{"compound": "Ca9Te2SeC9", "space_group": "P-62m, #189", "method": "r²SCAN", "E_f [eV atom⁻¹]": -0.72}
{"compound": "Hf3AuN", "space_group": "Pm-3m", "system": "+1% biaxial strain in the (110) plane", "method": "rVV10", "electronic DOS in a window of about ±0.2 eV centered on the Fermi energy [states/eV per atom]": 0.574, "energy difference ΔE with respect to the unstrained lattice [meV/atom]": 2.986, "mean in-plane stress (negative in compression) [GPa]": 2.718}
{"compound": "TiMoCo6", "space_group": "P4/mmm", "system": "P4/mmm order with 33% unlike pairs", "method": "r²SCAN", "average volume per atom [Å³ per atom]": 11.2}
{"compound": "ZrV3", "space_group": "P4/nmm, #129", "method": "SevenNet-l3i5 (machine-learned potential)", "softest optical mode frequency at q = 0 (negative if unstable) [cm^-1]": 50.62}
{"compound": "CBrN", "space_group": "I4mm, #107", "system": "at a pressure of 4 GPa", "method": "HSE06+BSE", "ground-state direct-exciton binding energy [eV]": 1.509, "energy of the lowest optically active exciton [eV]": 4.566, "n(589 nm) with excitonic effects": 1.917}
{"compound": "C3H6N10Te3", "space_group": "P1, #1", "system": "at a pressure of 2 GPa", "method": "r²SCAN+D3(BJ)", "cell parameter a [Å]": 3.884, "lattice constant b [Å]": 7.869, "lattice constant c [Å]": 8.754, "density ρ [g/cc]": 3.604, "mean nearest-neighbour (NN) spacing [Å]": 1.354}
{"compound": "CsRbLa2O4", "space_group": "P-6m2, #187", "method": "rMGGAC", "calculated band gap Eg [eV]": 3.68}
{"compound": "InAlO3", "space_group": "R3c, #161", "system": "constrained to the BiAlO3 lattice", "method": "r²SCAN", "GH [GPa]": 81.54, "VRH Young's modulus [GPa]": 201.4, "elastic stiffness constant C11 [GPa]": 285.7, "elastic stiffness constant C12 [GPa]": 100.6, "elastic stiffness constant C13 [GPa]": 45.28, "elastic stiffness constant C33 [GPa]": 212.7}
{"compound": "La2TaNbN4O2", "space_group": "Pm", "method": "GGA-PBEsol", "θD^el [K]": 469.8}
{"compound": "Mg3Pd3P4", "space_group": "P-43m, #215", "method": "LDA", "remark": "doubtful", "electronic DOS in a window of about ±0.2 eV centered on the Fermi energy [states/eV per atom]": 0.445}
{"compound": "Cr4Fe2AlGa", "space_group": "Pmmn, #59", "method": "HSE06", "electronic DOS in a window of about ±0.4 eV centered on the Fermi energy [states/eV per atom]": 0.427}
{"compound": "LaHfNO2", "space_group": "Pmma, #51", "system": "at a pressure of 7.5 GPa", "expt.": "LaHfNO2 (Pnma) at ambient pressure: band gap 3.35 eV", "method": "GGA-PBEsol", "calculated band gap Eg [eV]": 1.27}
{"compound": "TaTiCo6", "space_group": "I4mm, #107", "method": "r²SCAN", "remark": "doubtful", "electronic DOS in a window of about ±0.2 eV centered on the Fermi energy [states/eV per atom]": 0.565, "spin polarization around the Fermi energy [%]": -56.85, "largest local spin magnetic moment μ_spin [Bohr magnetons]": 1.635}
{"compound": "LuZrFeGe2", "space_group": "C2/m", "method": "TM", "calculated band gap Eg [eV]": 0.00}
{"compound": "SiBr4", "space_group": "C2/c", "method": "LDA", "50th-percentile optical transition energy [eV]": 8.505}
{"compound": "Nb2VS4Te2", "space_group": "P3m1, #156", "method": "r²SCAN+D3(BJ)", "electronic DOS in a window of about ±0.2 eV centered on the Fermi energy [states/eV per atom]": 0.745, "spin polarization around the Fermi energy [%]": -12.23, "largest local spin magnetic moment μ_spin [Bohr magnetons]": 1.227}